Simulation summary

Calculations on WNi (space group P4/mmm) with CHGNet 0.3.0 (machine-learned potential) yield an average volume per atom of 13.2 A^3/atom.
With SevenNet-0 (machine-learned potential), we obtain for LaH3O3 (space group P63) (remark: doubtful) an average volume per atom of 10.4 A^3/atom.
With GW (G₀W₀@PBE), we obtain for zinc blende SnC a calculated energy band gap of 1.30 eV.
Calculations on TiNi2In (space group Fm-3m) with vdW-DF-C09 yield a density of electronic states g(E) within roughly 0.2 eV on either side of the Fermi level of 0.865 states/eV per atom and a mean Fermi velocity ⟨vF⟩ of 2.907 10⁵ m/s.
Calculations on TaNbN2 (space group P-6) with rev-vdW-DF2 (remark: doubtful) yield a density of electronic states g(E) within roughly 0.4 eV on either side of the Fermi level of 0.133 states/eV per atom.
With GFN1-xTB (tight binding), we obtain for CuAu-ordered Ga2AsP (space group P-4m2) (-1.5% isotropic strain within the (001) plane) an average volume per atom of 22.8 A^3/atom.
With EAM (force field), we obtain for Ni2Cu3 (space group C2/m) (-2% isotropic strain within the (001) plane) a strain-induced change in total energy of 6.841 meV per atom and an average in-plane stress (σxx + σyy)/2 (tensile > 0) of -4.896 GPa.
With DFT-r2SCAN, we obtain for Nd2CuO4 (space group I4/mmm) (+4.5% uniaxial strain along [100]) (remark: doubtful: the cells may be in different spin or electronic states, so their differences needn't come from the stated change) a magnetic moment per atom of 0.83 μB per atom.
With DFT (LDA), we obtain for AsScSeTe2 (space group R3m) a CBM effective mass of 0.57 m_0.
With RPBE, we obtain for BaSi2 (space group P6/mmm) (P = 1.5 GPa) a calculated energy band gap of 0.00 eV. In experiments on BaSi2 (Pnma) at ambient pressure, the band gap is 1.24 eV (diffuse reflectance).
With DFT-PBE, we obtain for Ge2Sb2Se2Te3 (space group Cm) (+4.5% isotropic strain within the (001) plane) a strain-induced change in total energy of 25.00 meV per atom and an average in-plane stress (σxx + σyy)/2 (tensile > 0) of 2.562 GPa.
With DFT-PBE, we obtain for Co2NiSi6 (space group P-3m1) an average volume per atom of 12.9 A^3/atom.
Calculations on Cd3HgTe2Se2 (space group Pm) with DFT-r2SCAN (remark: doubtful: it includes the strain energy of another functional's geometry) yield a ΔEf of -0.54 eV atom⁻¹.
With DFT-PBEsol, we obtain for rock salt PbSe (-1% isotropic strain within the (111) plane) an average volume per atom of 29.4 A^3/atom. Measurements on unstrained PbSe (Fm-3m) find a volume of 28.67 Å³/atom (298 K, diffraction).
Calculations on GaTe (space group F-43m) with rev-vdW-DF2 yield a density of electronic states g(E) within roughly 0.2 eV on either side of the Fermi level of 0.893 states/eV per atom, a mean Fermi velocity ⟨vF⟩ of 4.087 10⁵ m/s and a relative total energy (P-6m2 phase taken as zero) of 306.5 meV per atom.
With DFT-r2SCAN, we obtain for Zr2TlC MAX phase a calculated density of 8.923 g/cm³, an avg. NN distance rNN of 2.527 Å, a unit-cell parameter a of 3.380 Å, a unit-cell parameter c of 15.00 Å and a mean Tl-site bond distance (CN = 12) of 3.285 Å. Experiment gives it a density of 9.17 g/cm³ (M2AX (211 MAX phase), theoretical density from lattice parameters) and a = 3.36, c = 14.78 Å (experimental value quoted in a DFT paper's table).